Calculated properties

DFT (PBEsol) gives Au2InSn (Cm) a V/N of 22.5 Å³/atom.
DFT (PBEsol) gives Au$_8$Fe$_2$Nb (C2/m) a V/N of 16.1 Å³/atom.
PET-MAD-S 1.6 (machine-learned potential) predicts that ordered GeHgS$_{1.5}$Te$_{0.5}$ (Cm) has a V/N of 24.3 Å³/atom.
MS0 predicts that titanium orthosilicate (TiSiO$_4$) (I-4m2) has a V/N of 10.1 Å³/atom.
PET-MAD-S 1.6 (machine-learned potential) gives Hf$_7$Ta (I4/mmm) a V/N of 21.4 Å³/atom.
r2SCAN meta-GGA gives SnZrSi$_2$O$_8$ (I-4) a V/N of 9.8 Å³/atom.
PET-OMat-S (machine-learned potential) predicts that GaAlZn$_2$Y (Pmm2) has a V/N of 18.5 Å³/atom.
HSE06 hybrid DFT predicts that Cs4Rb4ZnHgBi4 (C2/m) has a V/N of 55.1 Å³/atom.
HSE06+D3 predicts that Xe (Im-3m) has a V/N of 72.8 Å³/atom.
r2SCAN meta-GGA predicts that La2CuO4 (Cmce) (-1.5% biaxial strain in the (001) plane) has a V/N of 13.5 Å³/atom. In the lab, unstrained La2CuO4 (Cmce) shows a volume of 13.63 Å³/atom (diffraction).
r2SCAN meta-GGA gives Cd$_3$Ag$_2$Y$_2$ (C2/m) a V/N of 22.6 Å³/atom.
SevenNet-0 (machine-learned potential) predicts that Lu$_6$As$_3$Sb$_2$Bi (C2/m) has a V/N of 25.7 Å³/atom.
HSE06 hybrid DFT gives Al$_2$SSe$_2$ (I4$_1$md) (external pressure of 2 GPa) a V/N of 25.7 Å³/atom.
DFT-LDA gives In$_4$BaGeSi$_2$ (P4/mmm) a V/N of 24.4 Å³/atom.
r2SCAN meta-GGA gives Fe$_6$Si$_3$N$_2$ (R-3m) (external pressure of 6 GPa) (remark: doubtful) a V/N of 11.7 Å³/atom.
WC predicts that TlRb$_2$As (Amm2) has a V/N of 38.8 Å³/atom.